DFT results

## Tb2AuCd [P4/mmm]
r²SCAN results
volume: 24.5 Å³ per atom

## Ag2Mn3Cl8 [R-3m]
r2SCAN+U results
volume: 23.6 Å³ per atom

## trigonal lutetium oxysulphide (Lu2O2S) [No. 164]
GGA-PBE results
volume: 15.7 Å³ per atom

## rhombohedral AgCuF6 [No. 148]
HSE06+D3 results
volume: 12.2 Å³ per atom

## monoclinic Li4Ti3O8 [No. 3]
r²SCAN results
volume: 9.3 Å³ per atom

## rhombohedral CsAu3SbP [No. 160]
HSE results
volume: 35.9 Å³ per atom

## BaFe4P12 [Im-3]
r²SCAN results
volume: 14.4 Å³ per atom

## tetragonal ScAg4 [No. 87]
GGA-PBE results
volume: 18.3 Å³ per atom
measured: volume 17.58 Å³/atom (diffraction)

## tetragonal dipotassium pentafluoroaluminate (K2AlF5) [No. 123]
r2SCAN0 results
volume: 15.9 Å³ per atom
measured: volume 16.45 Å³/atom (diffraction)

## K3Ta(O2)4 [I-42m]
r²SCAN results
volume: 15.0 Å³ per atom

## orthorhombic perovskite barium cerium oxide [No. 62]
GGA-PBE results
volume: 17.4 Å³ per atom
measured: volume 17.01 Å³/atom (diffraction)

## K2NiF4-type Ca2GeO4 [I4/mmm]
r²SCAN results
volume: 11.6 Å³ per atom
measured: Ca2GeO4 (Pnma): volume 14.46 Å³/atom (295 K, diffraction)

## Mn2Ge5O12 [P-1]
r2SCAN+U+rVV10 results
volume: 10.8 Å³ per atom

## Li2NiO2F [Immm]
r2SCAN+U results
volume: 8.4 Å³ per atom

## Nb2Ni3Al [P63/mmc]
r²SCAN results
volume: 13.3 Å³ per atom

## orthorhombic CsTl4I5 [No. 63]
GGA-PBE results
volume: 46.2 Å³ per atom

## monoclinic Fe2VBr6 [No. 10]
r2SCAN+rVV10 results
volume: 24.5 Å³ per atom

## tetragonal Na2MnSnSe4 [No. 82]
r²SCAN results
volume: 29.2 Å³ per atom

## rhombohedral ordered Rb0.5Li0.5LuS2 [No. 166]
r2SCAN+rVV10 results
volume: 22.3 Å³ per atom

## orthorhombic dicalcium silicide [No. 62]
LAK results
volume: 27.4 Å³ per atom

## V2MoO8 [Cm]
r²SCAN results
volume: 13.3 Å³ per atom
measured: V2MoO8 (Cmm2): volume 13.18 Å³/atom (diffraction)

## tetragonal BaAu2F4 [No. 123]
r2SCAN+rVV10 results
volume: 18.7 Å³ per atom

## monoclinic Ag2TeI6 [No. 9]
r²SCAN results
volume: 39.6 Å³ per atom

## rhombohedral Cs2LiGdI6 [No. 166]
GGA-PBE results
volume: 45.5 Å³ per atom